{"compound": "FeNiCu", "space_group": "P3m1", "system": "(11-20) surface plane, d_slab = 3.7 Å", "method": "SevenNet-l3i5 (machine-learned potential)", "surface energy γ [J m⁻²]": 1.68}
{"compound": "TiNbO4", "space_group": "I-4m2", "method": "DFT (PBEsol)", "largest local magnetic moment (spin contribution) [Bohr magnetons]": 0.392}
{"compound": "Zn5S3Te2", "space_group": "C2", "system": "(100) surface, 17.8 Å film", "method": "HSE06@PBE", "valence band maximum below the vacuum level [eV]": 5.99}
{"compound": "Ga2CS", "space_group": "R3m", "method": "PET-OMAD-S (machine-learned potential)", "frequency of the lowest Γ-point optical mode (negative values denote imaginary frequencies) [cm^-1]": 100.5}
{"compound": "BaTi2As2O", "space_group": "P4/mmm", "system": "F(O), 1 out of 4", "method": "DFT (PBEsol)", "a [Å]": 4.031, "cell parameter along the c axis [Å]": 7.238, "mean dopant-site bond length (CN = 4) [Å]": 2.104, "change in average atomic volume [%]": 1.241}
{"compound": "CaGa2", "system": "(10-10) surface slab, roughly 8 Å in thickness, outermost Ga sites occupied by In", "method": "DFT-LDA", "calculated E_gap [eV]": 0.00}
{"compound": "SnGeSi2O8", "space_group": "P1", "method": "SevenNet-l3i5+D3(BJ) (machine-learned potential)", "S-wave velocity of the polycrystalline material [km s⁻¹]": 2.269, "Debye characteristic temperature from elastic data [K]": 293.7}
{"compound": "CSi2", "space_group": "Imma", "system": "(110) surface plane, d_slab = 11.3 Å", "method": "DFT (PBEsol)", "WF [eV]": 4.72}
{"compound": "CrTaSe4", "space_group": "P-6m2", "system": "V(Ta)⁰, calculated in a cell of 24 atoms", "method": "rev-vdW-DF2", "remark": "doubtful", "average outward displacement of the defect's nearest neighbors [Å]": 0.007, "largest atomic shift in the host crystal [Å]": 0.087}
{"compound": "ordered CdS0.5Se0.5", "space_group": "P1", "system": "As(S) (site 1 of 3), 1 out of 6", "method": "vdW-DF", "remark": "doubtful: it includes the strain energy of another functional's geometry", "substitution energy [eV]": 2.40}
{"compound": "Hf5Sb4", "space_group": "P63/mcm", "system": "Zr(Hf) (14-fold site), 1 out of 20", "method": "DFT (PBE)", "substitution energy [eV]": -0.40}
{"compound": "WSSe", "space_group": "R3m", "method": "HSE06@PBE", "calculated E_gap [eV]": 1.24, "experiment": "WSSe (R3m): optical gap 1.84 eV (film, 1 layer, photoluminescence band centre)"}
{"compound": "NbWSe4", "space_group": "P-6m2", "system": "Ta(Nb), 1 out of 4", "method": "GFN1-xTB (tight binding)", "density of states within about 0.4 eV of the Fermi energy [states/eV per atom]": 0.508}
{"compound": "LaY", "space_group": "P-6m2", "method": "SevenNet-0 (machine-learned potential)", "C44 [GPa]": 5.37}
{"compound": "ordered Sn0.5Si0.5O2", "space_group": "P-421m", "system": "(100) surface plane, d_slab = 8.9 Å", "method": "PBEsol+D3(BJ)", "remark": "doubtful: it includes the strain energy of another functional's geometry", "surface energy γ [J m⁻²]": 1.48}
{"compound": "Cu3Au-type PdCu3", "system": "(111) surface plane, d_slab = 6.4 Å", "method": "PW91", "WF [eV]": 4.89}